Computed values

ZrLu2O5 in Cmcm, orthorhombic by HSE06 hybrid DFT → κL along a at room temperature (HSE06, BTE) 12.87 W m⁻¹ K⁻¹, lattice thermal conductivity κb at room temperature from HSE06 BTE calculations 9.09 W m⁻¹ K⁻¹, κL along c at room temperature (HSE06, phonon BTE) 14.19 W m⁻¹ K⁻¹, phonon mean free path at 50% cumulative lattice thermal conductivity at room temperature (BTE, HSE06) 89.5 nm, directionally averaged lattice thermal conductivity κL of the isotopically pure crystal at room temperature from the HSE06 phonon BTE 12.08 W m⁻¹ K⁻¹, four-phonon scattering fraction for heat-carrying phonons at room temperature (BTE, HSE06) 5.0 %
CoFe6 in R-3m, rhombohedral by r²SCAN+DMFT at 600 K with a fixed double counting → relative change in resistivity for a tenfold reduction in the assumed scattering rate 12 %, S²σ (paramagnetic, DMFT, T = 600 K) 0.0 μW/(cm K²), electronic contribution to the thermal conductivity of the paramagnetic phase at 600 K (DMFT) 21.3 W m⁻¹ K⁻¹
Cu2MgSiS4 in Pmn21 by HSE06 hybrid DFT → theoretical electronic band gap 3.07 eV [experiment: optical gap = 3.2 eV (at an unstated temperature, by diffuse reflectance)]
Th3Si2 in P4/mbm, (110) surface by r2SCAN meta-GGA → workfunction 2.96 eV
ZnIn2Te4 in I-4 by HSE06 hybrid DFT → static dielectric constant ε0 11.0
cubic Laves phase Ir2Lu by r2SCAN meta-GGA → mass density 17.88 g/cm3, energy above the lowest-energy combination of other phases 21 meV per atom, cohesive energy 7.07 eV atom⁻¹, density of states at the Fermi level 0.55 per eV per atom
V2HfO6 in Pbcn, orthorhombic by r²SCAN+U → G 99 GPa, E 261 GPa
WYN2 (110) in Pnma, orthorhombic by r2SCAN meta-GGA → surface formation energy 2.19 J m⁻²
SnTa4C2 in Cmcm, orthorhombic by r2SCAN meta-GGA → r2SCAN logarithmically averaged phonon energy ħω_log 14.2 meV, London magnetic penetration depth of the defect-free crystal from r2SCAN 81 nm, clean-limit coherence length (r2SCAN) 102 nm, superconducting gap variation over the Fermi surface (r2SCAN) 31 %, λ⟨ω²⟩ (r2SCAN) 457 meV²
AlGaZnTe4 in I-4, tetragonal by r2SCAN meta-GGA → volume 30.9 Å^3/atom
Zn2RuSc in I4/mmm, tetragonal by r2SCAN meta-GGA → volume 15.0 Å^3/atom
SnGe2As3 in C2/m, monoclinic by r²SCAN+rVV10 → bulk modulus B0 33 GPa
TiV3O8 in P1 by Boltzmann equation in r²SCAN+U → κC/(κP + κC) at room temperature (r2SCAN+U phonon BTE) 10.00 %, r2SCAN+U BTE mode-averaged phonon linewidth normalized by frequency at room temperature 1.80 %
SnNa2S3 in Cmc2_1, orthorhombic by r2SCAN meta-GGA → lattice contribution to the thermal conductivity along a at room temperature (Boltzmann transport, r2SCAN functional) 1.22 W m⁻¹ K⁻¹, κL along b at room temperature (r2SCAN, phonon BTE) 1.19 W m⁻¹ K⁻¹, lattice thermal conductivity κL in the c direction at room temperature from the phonon BTE with the r2SCAN functional 1.32 W m⁻¹ K⁻¹, κ-weighted median phonon MFP (r2SCAN, BTE, 300 K) 14.6 nm, mean κ_lat at room temperature with no phonon–isotope scattering (r2SCAN phonon BTE) 1.25 W m⁻¹ K⁻¹, τ_4ph⁻¹/τ_tot⁻¹ for heat-carrying modes (r2SCAN-BTE, T = 300 K) 16.6 %
orthorhombic perovskite scandium chromite, temperature: 300 by Boltzmann equation in the hybrid HSE06 (remark: without scattering by spins) → mean phonon thermal conductivity at room temperature from Boltzmann transport with the HSE06 hybrid functional 5.69 W m⁻¹ K⁻¹, LTC in the most thermally resistive direction at room temperature from the phonon Boltzmann equation at the HSE06 level 5.10 W m⁻¹ K⁻¹, ratio of maximum to minimum directional lattice thermal conductivity at room temperature from the Boltzmann transport equation with HSE06 1.29
NiMg3O4 in Pm-3m, cubic by Boltzmann equation in r²SCAN+U (remark: without scattering by spins) → r2SCAN+U Boltzmann-transport phonon thermal conductivity anisotropy factor (highest/lowest direction) at room temperature 1.00, κl,avg at room temperature from r²SCAN+U 38.1 W m⁻¹ K⁻¹
dolomite-type CaSnB2O6 by r²SCANh → net magnetic moment μ 0.00 μ_B/atom
Al2Pd5Y (100) in I4/mmm, tetragonal by r²SCAN+rVV10 → surface formation energy 1.90 J m⁻²
Nb3In in Pm-3n by G0W0 from r²SCAN → inelastic lifetime τ of 2 eV electrons in the G0W0 approximation 5.9 fs, G0W0 electron inelastic mean free path at 2 eV 3.3 nm, G0W0 electron inelastic mean free path at 5 eV 0.6 nm, G0W0 hole lifetime at 2 eV 3.6 fs, G0W0 hole inelastic mean free path at 2 eV 0.86 nm
TiSrTeO6 in P312, trigonal by r2SCAN meta-GGA → theoretical electronic band gap 3.09 eV
TiHf7O16 in P1, triclinic, temperature: 300 by HSE06 hybrid DFT → κL along c at room temperature (HSE06, phonon BTE) 3.32 W m⁻¹ K⁻¹
PdTeICl in P-1, triclinic by HSE06 hybrid DFT → theoretical electronic band gap 0.67 eV
Ga4Mg7Sr3 (100) in C2/m, monoclinic by r2SCAN meta-GGA → surface formation energy 0.80 J m⁻²
wolframite indium orthotantalate, temperature: 300 by HSE06 hybrid DFT → κL along c at room temperature (HSE06, phonon BTE) 15.34 W m⁻¹ K⁻¹
HfCa6S8 in Fm-3m, cubic by r2SCAN meta-GGA → E_form -2.34 eV atom⁻¹
Ba3Y4O9 in R3 by HSE06 hybrid DFT → net magnetic moment μ 0.00 μ_B/atom
Sn2Be2SbP3 in C2, monoclinic by r²SCANh → E_form -0.20 eV atom⁻¹
lithium zinc orthogermanate (Li2ZnGeO4) in Pc, monoclinic, temperature: 300, mass of: Li, mass: 23.0 by Boltzmann equation in r²SCAN, with Li's mass set to 23 → relative coherence contribution to the lattice thermal conductivity at room temperature (BTE, r2SCAN, one element's mass changed) 2.37 %, four-phonon contribution to the total scattering rate of heat-carrying phonons at room temperature with one element's mass modified (BTE, r2SCAN) 4.7 %, Λ50 at room temperature (phonon BTE, r2SCAN, mass of one element changed) 81.1 nm, lattice thermal conductivity along the a axis at room temperature from the Boltzmann transport equation in r2SCAN with the atomic mass of one element changed 12.70 W m⁻¹ K⁻¹, κL along b at room temperature (r2SCAN, phonon BTE, modified mass for one element) 11.00 W m⁻¹ K⁻¹, c-axis lattice thermal conductivity at room temperature from the Boltzmann transport equation in r2SCAN with the atomic mass of one element altered 11.07 W m⁻¹ K⁻¹
Ta2La3N6 in I4/mmm, tetragonal by phonons alone in r²SCAN, at 300 K → electron mean free path λ at room temperature (r2SCAN) 7.8 nm
CoTh5Sb3 (21-30) in P6_3/mcm, hexagonal by r²SCAN+rVV10 → workfunction 3.66 eV
Zn5Te4S in I-4, temperature: 300 by Boltzmann equation in r²SCAN+rVV10 → κl,avg (300 K, phonon BTE, r2SCAN) 10.12 W m⁻¹ K⁻¹, lattice thermal conductivity along the least conductive direction at room temperature (BTE, r2SCAN) 9.60 W m⁻¹ K⁻¹, ratio of maximum to minimum directional lattice thermal conductivity at room temperature from the Boltzmann transport equation with the r2SCAN functional 1.08, mean phonon Γ/ω at room temperature (r2SCAN BTE) 0.96 %, relative coherence contribution to the lattice thermal conductivity at room temperature (BTE, r2SCAN) 0.82 %
Pd3Ca2Ge in R-3m, rhombohedral by r2SCAN meta-GGA → volume 18.7 Å^3/atom